Computed values

Task: estimate the LDA result for HfZrPtS6 (Cm) (on the lattice of HfZrPtSe6).
Answer: calculated band gap 1.09 eV

Q: What does PBEsol give for Ti2MnRh2AuGa2 (P-4m2) (on the lattice of Ti2MnRh2CuGa2)?
A: The calculated band gap is 0.00 eV.

Q: What does HSE06 give for beta-MoSi2 (P6222) (+1.6% biaxial strain in the (10-10) plane, other dimensions held)?
A: The calculated band gap is 0.57 eV.

Q: What does optB88-vdW give for In5Ga3Se7S (P3m1) (at 1 GPa)?
A: The calculated band gap is 0.50 eV.

Task: estimate the HISS result for Cu4Al3 (C2/m).
Answer: calculated band gap 0.00 eV
In the lab, Cu4Al3 (monoclinic) shows a band gap of 0 eV (metallic, no gap).

Q: What does LDA+SOC give for B19 TiAu (at 10 GPa)?
A: The calculated band gap is 0.00 eV.

Task: estimate the GW (G0W0 from HSE06) result for ilmenite CdSnO3 (R-3) (+1.2% uniaxial strain along [1-100]).
Answer: calculated band gap 3.05 eV
When unstrained CdSnO3 (ilmenite, R-3) is measured, the band gap is 3.07 eV.

Q: What does r²SCAN give for Cu4Cd2SnSiS2Se6 (Cm)?
A: The calculated band gap is 0.41 eV.

Task: estimate the HSE06 result for Ba2WO5 (Pnma) (+2.25% shear strain between [001] and [100]).
Answer: calculated band gap 4.29 eV
Measurements on unstrained Ba2WO5 (Pnma) find a band gap of 3.9 eV (powder, UV-vis diffuse reflectance).

Q: What does r²SCAN give for Al7P6Sb (Cm) (at 0.5 GPa)?
A: The calculated band gap is 0.85 eV.

Q: What does SCAN0 give for Li2C2N2TeSe (P3m1)?
A: The calculated band gap is 4.89 eV.

Task: estimate the HSE06 result for ordered In0.8Ga0.2N (I-4) (+2.4% biaxial strain in the (001) plane).
Answer: calculated band gap 0.70 eV
Measurements on In0.8Ga0.2N (alloy, P63mc) find a band gap of 0.98 eV (film, 10 K, photoluminescence).

Task: estimate the r²SCAN result for Na4HgP2 (R-3m) (+1.5% uniaxial strain along [0001]).
Answer: calculated band gap 1.23 eV

Task: estimate the r2SCAN+D3(BJ) result for monoclinic tetrathiafulvalene (C6H4S4).
Answer: calculated band gap 1.41 eV

Q: What does HSE06 give for B20 PtAl (P213) (+0.5% uniaxial strain along [110])?
A: The calculated band gap is 0.00 eV.
As measured, unstrained PtAl (cubic chiral B20 (FeSi type), P213) has a band gap of 0 eV (metallic, no gap).

Q: What does r²SCAN give for wadsleyite (Mg2SiO4) (Imma) (+1.2% biaxial strain in the (001) plane)?
A: The calculated band gap is 5.45 eV.
In experiments on unstrained Mg2SiO4 (forsterite, Pnma), the optical gap is 7.5 eV (single crystal, onset of absorption, possibly excitonic, band gap may be higher, optical transmission).

Task: estimate the HSE06 result for Zn3PbCd6S2Te8 (P1).
Answer: calculated band gap 1.38 eV

Task: estimate the HSE06 result for ScBiO3 (Cc) (at 2.5 GPa).
Answer: calculated band gap 3.75 eV

Q: What does r²SCAN give for CdZn3S3Se (Pmm2)?
A: The calculated band gap is 1.96 eV.

Q: What does HSEsol give for RhCu2Al4 (Cmmm)?
A: The calculated band gap is 0.00 eV.

Task: estimate the GW (G0W0 from HSE06) result for BiSbS3 (C2/m) (on the lattice of BiSbSe3).
Answer: calculated band gap 1.73 eV

Task: estimate the PBEsol result for Hg5SnSTeSe4 (Cm).
Answer: calculated band gap 0.00 eV

Task: estimate the MN15-L result for BaPt4Ag (F-43m).
Answer: calculated band gap 0.00 eV

Q: What does r2SCAN0 give for ordered Sc0.5Al0.5N (C2/m)?
A: The calculated band gap is 2.93 eV.